Measurements on unstrained InVO4 (Cmcm) find a volume of 13.53 Å³/atom (diffraction). BEEF-vdW gives wolframite-type InVO4 (P2/c) (-3% biaxial strain in the (001) plane) a volume of 11 Å³/atom. PET-MAD-S 1.6 (machine-learned potential) predicts that InAl2PAs2 (I-4m2) has a volume of 24 Å³/atom. DFT-PBEsol gives ZrNiCuSi2 (I-4m2) a volume of 14 Å³/atom. PET-MAD-S 1.6 (machine-learned potential) gives K2GeCl6 (I4/m) a volume of 26 Å³/atom. DFT-r2SCAN predicts that TaW2B6 (R-3m) has a volume of 9 Å³/atom. OFR2 predicts that Au4SnSb (P4mm) has a volume of 20 Å³/atom. revTPSS predicts that AcScTeO6 (P312) has a volume of 15 Å³/atom. optB86b-vdW predicts that Sn5Si2C (P3m1) (under 8 GPa pressure) has a volume of 24 Å³/atom. When unstrained FeSi2 (P4/mmm) is measured, the volume is 12.47 Å³/atom (diffraction). MACE-MPA-0 (machine-learned potential) predicts that CaF2-type FeSi2 ((111) plane strained biaxially by -1%) has a volume of 13 Å³/atom. GFN1-xTB (tight binding) predicts that GaAl2P2As (I-4m2) ((001) plane strained biaxially by +4.5%) has a volume of 23 Å³/atom. DFT-HSE06 predicts that MgTlO6I (P312) has a volume of 12 Å³/atom. DFT-r2SCAN predicts that K2BrClF2 (I4mm) has a volume of 23 Å³/atom. In experiments on YRh (Pm-3m), the volume is 19.77 Å³/atom (diffraction). DFT-HSE06 predicts that YRh (P21/m) has a volume of 21 Å³/atom. DFT-r2SCAN gives Zn4SSeTe2 (P3m1) a volume of 25 Å³/atom. PET-OMat-S (machine-learned potential) predicts that AgCu2PS4 (Pmn21) ((001) plane strained biaxially by +0.8%) has a volume of 19 Å³/atom. DFT-PBEsol predicts that Rb2TlInO4 (P2/m) ((010) plane strained biaxially by +1%) has a volume of 16 Å³/atom.